Simulation summary

MgAg2SiTe4 (I-42m), -1% biaxial strain in the (100) plane; r2SCAN meta-GGA; strain energy per atom 0.838 meV per atom; mean in-plane normal stress in the tension-positive convention -0.434 GPa
Nb2Mo2Se5Te3 (P3m1); revTPSS; theoretical VBM–CBM gap 0.00 eV
NaCdP (P-6m2); HSE06 hybrid DFT; theoretical smallest valence-to-conduction band gap at the same k-point 0.807 eV
Mn3Pt (P63/mmc), keeping the Mn3Pb lattice; HSE06 hybrid DFT; lowest zone-centre optic mode frequency (negative when imaginary) -66.70 cm^-1
In3AlSb4 (I-42m); r2SCAN meta-GGA; lowest zone-centre optic mode frequency (negative when imaginary) 45.82 cm^-1; lattice thermal conductivity (κ_xx + κ_yy + κ_zz)/3 at room temperature 12.63 W m-1 K-1; basal-plane (⊥ c) lattice thermal conductivity at room temperature 12.89 W m-1 K-1; c-axis component of the lattice thermal conductivity tensor at room temperature 12.13 W m-1 K-1; lattice thermal conductivity (κ_xx + κ_yy + κ_zz)/3 at room temperature with one isotope per element 12.70 W m-1 K-1
B8 aluminum arsenide; GFN1-xTB (tight binding) (remark: doubtful: it relaxed to a cell whose proportions differ from the given one's by over 8%); average volume per atom 16.7 Å³/atom; vs experiment: AlAs (F-43m): volume 22.67 Å³/atom (diffraction)
cadmium pyrovanadate (C2/m); PET-OMAD-S (machine-learned potential); G_VRH 26.32 GPa; aggregate Young's modulus Y (VRH) 72.04 GPa; ν_VRH 0.368; longitudinal acoustic velocity (polycrystalline average) 5.166 km s⁻¹; transverse acoustic velocity v_T in polycrystalline form 2.357 km s⁻¹; Debye temperature (elastic) 328.4 K
LaAlPAs (Cc), keeping the InAlPAs lattice; HSE06 hybrid DFT; average nearest-neighbor distance ⟨d_NN⟩ 2.465 angstrom; ⟨d_NN⟩ (La site, 4-fold coordination) 2.933 angstrom
La5TiIn2N2 (I4/mmm); r2SCAN+SOC (remark: doubtful: the average over energy may be far from the value at the Fermi level itself, and can even change the other way); electronic density of states near the Fermi level (within about 0.2 eV) 0.576 states/eV per atom
alpha-quartz silica, under 4.5 GPa; r2SCAN meta-GGA; G_VRH 45.39 GPa; aggregate Young's modulus Y (VRH) 109.2 GPa; elastic stiffness constant C11 101.0 GPa; elastic stiffness constant C12 35.29 GPa; elastic stiffness constant C13 33.90 GPa; vs experiment: SiO2 (P3121) at ambient pressure: shear modulus 44.3 GPa (295 K, Voigt-Reuss-Hill average of measured elastic constants); SiO2 (quartz, P3121) at ambient pressure: Young's modulus 75.8 GPa (single crystal, whisker, 2-10 micron), C11 85.1 GPa (single crystal, 293 K); SiO2 (α-quartz, P3121) at ambient pressure: C12 7.1 GPa (300 K, constant electric field, adiabatic), C13 11.9 GPa (298 K, constant electric field)
RbBaSrO6Cl (R3m); DFT (PBEsol); conduction-band effective mass 0.65 m_e
Li6SbAs (P-3m1), 2 + 2 superlattice; PET-OMAD-S (machine-learned potential); E_form -0.67 eV/atom